Simulation summary

When CoPd4Ni2Au (P4mm) is calculated with hybrid DFT (HSE06), the density of states within about 0.2 eV of the Fermi energy is 0.377 states/eV per atom, the spin polarization around the Fermi energy is -47.83 % and the largest local magnetic moment (spin contribution) is 2.442 Bohr magnetons.
We ran LDA (VWN) on YLuBi2 (P4/mmm) and found that its density of states within about 0.2 eV of the Fermi energy is 0.140 states/eV per atom.
We ran HISS on CrPt4Ni3 (I4/mmm) (-3.6% uniaxial strain along [001]) and found that its density of states within about 0.2 eV of the Fermi energy is 0.262 states/eV per atom, its spin polarization around the Fermi energy is -43.60 % and its largest local magnetic moment (spin contribution) is 3.111 Bohr magnetons.
We ran HISS on TiTaCu5Pt (Pmm2) (-1.2% (001) biaxial strain) and found that its density of states within about 0.2 eV of the Fermi energy is 0.469 states/eV per atom.
We ran DFT (LDA) on TiWIr6 (P-6m2) and found that its density of states within about 0.2 eV of the Fermi energy is 0.411 states/eV per atom.
When copper(II) carbodiimide (R-3m) (-4.5% strain along [0001], no Poisson relaxation) is calculated with DFT (r2SCAN), the density of states within about 0.2 eV of the Fermi energy is 0.451 states/eV per atom, the mean Fermi velocity ⟨vF⟩ is 4.160 10⁵ m/s, the energy difference ΔE with respect to the unstrained lattice is 26.92 meV/atom and the uniaxial stress (tension positive) is -19.15 GPa.
When elemental bismuth-IV (uniaxial strain ε = +3% along [001]) is calculated with DFT (r2SCAN) (remark: doubtful), the density of states within about 0.2 eV of the Fermi energy is 0.559 states/eV per atom.
We ran DFT (LDA) on Hf2NbSe6 (C2/m) (at the lattice parameters of Hf2VSe6) and found that its density of states within about 0.2 eV of the Fermi energy is 0.374 states/eV per atom.
When TiSn (I4/mmm) is calculated with OFR2, the density of states within about 0.2 eV of the Fermi energy is 0.940 states/eV per atom and the mean Fermi velocity ⟨vF⟩ is 3.280 10⁵ m/s.
We ran r²SCAN-L on Mn2CoAl3 (P4/mmm) and found that its density of states within about 0.2 eV of the Fermi energy is 0.413 states/eV per atom, its spin polarization around the Fermi energy is -25.07 % and its largest local magnetic moment (spin contribution) is 2.450 Bohr magnetons.
We ran hybrid DFT (HSE06) on MgZnSiAl2 (I4mm) (+3% uniaxial strain along [110]) and found that its density of states within about 0.2 eV of the Fermi energy is 0.281 states/eV per atom.
When Zr3Ru2Fe (P4/mmm) (pressurized to 12 GPa) is calculated with SCAN+rVV10, the density of states within about 0.2 eV of the Fermi energy is 0.338 states/eV per atom, the spin polarization around the Fermi energy is 23.28 % and the largest local magnetic moment (spin contribution) is 1.061 Bohr magnetons.
When YHgSTe (R-3m) is calculated with DFT (r2SCAN), the density of states within about 0.2 eV of the Fermi energy is 0.634 states/eV per atom.
When MgPd5AlGa (I4mm) is calculated with SCAN, the density of states within about 0.2 eV of the Fermi energy is 0.333 states/eV per atom.
When Fe3Ir2Ni5 (P3m1) (uniaxial strain ε = +1.5% along [0001]) is calculated with DFT (r2SCAN), the density of states within about 0.2 eV of the Fermi energy is 1.089 states/eV per atom, the spin polarization around the Fermi energy is -50.43 % and the largest local magnetic moment (spin contribution) is 2.860 Bohr magnetons.
We ran BLYP on LaPt4CuGa2 (C2/m) and found that its density of states within about 0.2 eV of the Fermi energy is 0.404 states/eV per atom.
When V2ReS6 (Cm) (+1.5% strain along [010], no Poisson relaxation) is calculated with HSE06+D3(BJ), the density of states within about 0.2 eV of the Fermi energy is 0.320 states/eV per atom.
When NbRu2Al (Fm-3m) is calculated with MS1, the density of states within about 0.2 eV of the Fermi energy is 0.040 states/eV per atom.
When mercuric selenide (P63/mmc) is calculated with hybrid DFT (HSE06), the density of states within about 0.2 eV of the Fermi energy is 0.077 states/eV per atom.
We ran OFR2 on L10 iron platinum (P4/mmm) (pressurized to 2 GPa) and found that its density of states within about 0.2 eV of the Fermi energy is 0.599 states/eV per atom, its mean Fermi velocity ⟨vF⟩ is 5.381 10⁵ m/s, its spin polarization around the Fermi energy is -38.34 % and its largest local magnetic moment (spin contribution) is 2.946 Bohr magnetons. In experiments on FePt (P4/mmm), the ordered moment is 2.8 μB (for Fe, by neutron diffraction, on a bulk sample).
When Ta3Nb2C5 (Immm) (+0.75% biaxial strain in the (010) plane) is calculated with DFT (r2SCAN), the density of states within about 0.2 eV of the Fermi energy is 0.327 states/eV per atom, the energy difference ΔE with respect to the unstrained lattice is 3.206 meV/atom and the direction-averaged in-plane stress σip (positive for tension) is 5.963 GPa.
When Mn3Pd4In (I4/mmm) is calculated with BEEF-vdW (remark: not the ground state; doubtful: it relaxed to a cell whose proportions differ from the given one's by over 8%), the density of states within about 0.2 eV of the Fermi energy is 0.459 states/eV per atom, the spin polarization around the Fermi energy is -26.69 % and the largest local magnetic moment (spin contribution) is 4.078 Bohr magnetons.
We ran hybrid DFT (HSE06) on Sr2CuMn3P4 (P-4m2) and found that its density of states within about 0.2 eV of the Fermi energy is 0.139 states/eV per atom, its spin polarization around the Fermi energy is -17.13 % and its largest local magnetic moment (spin contribution) is 4.369 Bohr magnetons.
When Pt4Cu3Al (I4/mmm) (-1% (001) biaxial strain) is calculated with AM05, the density of states within about 0.2 eV of the Fermi energy is 0.407 states/eV per atom.